DFT results

Task: estimate the DFT (r2SCAN) result for intermetallic Nd2LuOs2 (Immm).
Answer: volume per atom 24 Å^3/atom

Q: What does r2SCAN+rVV10 give for the indium gallium aluminum antimonide InGaAlSb3 (Imm2)?
A: The volume per atom is 31 Å^3/atom.

Q: What does DFT (r2SCAN) give for Mo2MnB2 (P4/mbm)?
A: The volume per atom is 11 Å^3/atom.

Q: What does DFT (r2SCAN) give for intermetallic Y3Cu2 (Cmmm)?
A: The volume per atom is 24 Å^3/atom.

Task: estimate the DFT (r2SCAN) result for the platinum chromium oxide PtCrO4 (Cmmm).
Answer: volume per atom 10 Å^3/atom

Task: estimate the DFT (r2SCAN) result for the potassium barium bromide KBaBr3 (R-3).
Answer: volume per atom 43 Å^3/atom

Q: What does DFT (r2SCAN) give for intermetallic Ca5Zn3 (I4/mcm)?
A: The volume per atom is 29 Å^3/atom.

Task: estimate the r2SCAN+rVV10 result for ZnTe (F-43m).
Answer: volume per atom 28 Å^3/atom
When it is measured, the volume is 28.08 Å³/atom (diffraction).

Task: estimate the DFT (r2SCAN) result for B2 CuZn.
Answer: volume per atom 12 Å^3/atom
As measured, CuZn (Pm-3m) has a volume of 12.77 Å³/atom (diffraction).

Task: estimate the r2SCAN+rVV10 result for Cd3Se2S (Cc).
Answer: volume per atom 27 Å^3/atom

Q: What does hybrid DFT (HSE06) give for Mn3Se2S4 (P3m1)?
A: The volume per atom is 23 Å^3/atom.

Q: What does DFT (r2SCAN) give for the praseodymium cobalt boride Pr5Co19B6 (P6/mmm)?
A: The volume per atom is 13 Å^3/atom.
In the lab, it shows a volume of 12.56 Å³/atom (diffraction).